Computed values

Li3VF6 (lithium hexafluorovanadate(III)) (R-3, no. 148) by PET-OMat-S (machine-learned potential) → cell volume per atom 11.1 Å3/atom; vs measured: Li3VF6 (C2/c): volume 10.46 Å³/atom (diffraction)
CuMnO2 (P-1) by GGA-PBEsol → conduction-band effective mass 0.86 m_0
Ga5AlSb6 (P31m) by LDA (remark: without LO-TO splitting) → highest-frequency Γ mode without LO–TO splitting 311 cm-1
B2C2InNa (P-3m1, no. 164) by GGA-PBEsol → calculated density 4.687 g/cm3, average distance from each atom to its closest neighbor 1.996 Å, unit-cell parameter a 2.820 Å, lattice parameter c 9.435 Å, average distance from the Na site to its 12 nearest neighbors 2.652 Å
CdO4SnZn (Pmma, no. 51), +0.8% biaxial strain parallel to (001) by GGA-PBE (remark: doubtful) → orientationally averaged effective hole mass (harmonic average) 3.247 m_0
Ag3Sn (P-6m2, no. 187), at 2.5 gigapascals by SevenNet-l3i5 (machine-learned potential) → cell volume per atom 19.7 Å3/atom; vs measured: Ag3Sn (Pmmn) at ambient pressure: volume 18.49 Å³/atom (diffraction)
rutile (titanium dioxide), at 3 gigapascals by GGA-PBEsol → cell volume per atom 10.2 Å3/atom; vs measured: TiO2 (P42/mnm) at ambient pressure: volume 10.41 Å³/atom (diffraction)
t-selenium by MACE-MPA-0+D3(BJ) (machine-learned potential) (remark: doubtful: it relaxed to a cell whose proportions differ from the given one's by over 8%) → cell volume per atom 28.7 Å3/atom; vs measured: volume 27.10 Å³/atom (diffraction)
Ru3Si (Fm-3m, no. 225) by PET-OMat-S (machine-learned potential) → softest optical mode frequency at q = 0 (negative if unstable) 138.7 cm-1
Sb2Se2Te, sheet, +1.5% uniaxial strain in its plane, at right angles to a shortest lattice vector by r2SCAN+D4 → IP 5.66 eV
AsGa3P2 (P3m1, no. 156), cell parameters taken from In3P2As by GGA-PBE → Hill shear modulus 30.18 GPa, modulus of elasticity (Hill average) 57.87 GPa, elastic modulus C11 58.80 GPa, elastic modulus C12 -1.67 GPa, elastic modulus C13 -3.75 GPa, elastic modulus C33 61.11 GPa
Ag5I2PS4 (Amm2, no. 38), +2% biaxial strain parallel to (001) by r2SCAN+D3(BJ) → cell volume per atom 23.7 Å3/atom
Pb4SSe2Te (R3m), +0.5% biaxial strain in the (0001) plane by GGA-PBE → unit-cell parameter a 4.441 Å, lattice parameter c 43.10 Å, calculated density 7.757 g/cm3, average distance from each atom to its closest neighbor 3.102 Å, min. Se–1NN distance 3.107 Å, d_max from Se to its first coordination shell 3.126 Å
hcp copper, biaxially strained by +2.25% in the (10-10) plane, cell otherwise fixed by LAK → average DOS within approximately ±0.2 eV of the Fermi level 0.314 states/eV per atom, average Fermi velocity 10.16 10⁵ m/s
WO3 (P-421m) by HSE06@PBE → calculated energy gap 2.89 eV; vs measured: WO3 (phase not stated): band gap 2.7 eV (indirect, approximate)
Ag2CO3 (C2/m) by GGA-PBE → cell volume per atom 14.0 Å3/atom; vs measured: Ag2CO3 (P21/m): volume 12.57 Å³/atom (diffraction)
LaAlO3 (lanthanum aluminate) (Imma, no. 74) by GW (G₀W₀@PBE) → calculated Eg (direct) 5.394 eV; vs measured: LaAlO3 (R-3c): band gap 5.6 eV (single crystal, optical measurement)
IrO2 (Fm-3m), on the lattice of HfO2 by GGA-PBE → average distance from each atom to its closest neighbor 2.196 Å, average distance from the Ir site to its 8 nearest neighbors 2.196 Å
ordered W0.75Mo0.25STe (Pm, no. 6) by r2SCAN+D3(BJ) → average DOS within approximately ±0.4 eV of the Fermi level 0.245 states/eV per atom
α-gallium fluoride by GGA-PBE → static dielectric constant κ 6.9
2H-zinc selenide by Stillinger-Weber (force field) → Hill shear modulus 27.08 GPa, modulus of elasticity (Hill average) 71.01 GPa, elastic modulus C11 100.5 GPa, elastic modulus C12 45.30 GPa, elastic modulus C13 42.39 GPa, elastic modulus C33 103.2 GPa; vs measured: ZnSe (F-43m): shear modulus 28.5 GPa (polycrystal), Young's modulus 66 GPa (single crystal)
Ga3AlP3As (Amm2), +2.4% uniaxial strain along [100], other dimensions held by GGA-PBE → ΔE vs. the undeformed cell 5.219 meV atom⁻¹, stress along the uniaxial loading direction (positive for tension) 3.261 GPa
HfMg4O8Sn (C2/m, no. 12) by HSE06+D3(BJ) → calculated Eg (direct) 4.867 eV
1T-hafnium diselenide, -2% biaxial strain parallel to (0001) by PBE0 (remark: doubtful: the step to a band edge, which was taken from another method's bands, may not hold here) → calculated Eg (direct) 2.554 eV; vs measured: unstrained HfSe2 (1T, P-3m1): smallest direct gap 2.02 eV (reflectivity)
TaNbMo2 (Imm2) by PET-OMat-S (machine-learned potential) → formation energy from the elements -0.13 eV per atom
MgCdSSe (Pmm2) by revPBE → Hill shear modulus 16.57 GPa, modulus of elasticity (Hill average) 44.31 GPa, Poisson's ratio from the Hill-averaged bulk and shear moduli 0.337, isotropic aggregate VP 4.243 km s⁻¹, polycrystalline shear wave velocity 2.103 km s⁻¹
Li4NaS4Tl3 (P-43m, no. 215) by GGA-PBE → calculated energy gap 0.99 eV
F6Sn2Zn (Immm, no. 71) by rev-vdW-DF2 → cell volume per atom 15.0 Å3/atom
TiGe (F-43m) by RPBE → cell volume per atom 25.9 Å3/atom
PdCo3GeSi (Pmma) by MACE-MPA-0 (machine-learned potential) → softest optical mode frequency at q = 0 (negative if unstable) -67.18 cm-1
As3Ga5InP3 (Cm, no. 8), -2.25% biaxial strain parallel to (001) by GGA-PBEsol → d_max from P to its first coordination shell 2.503 Å, lattice strain Δd/d0 of the (001) planes 1.687 %
AlMoN2 (P3m1, no. 156) by GGA-PBE → B0 207 GPa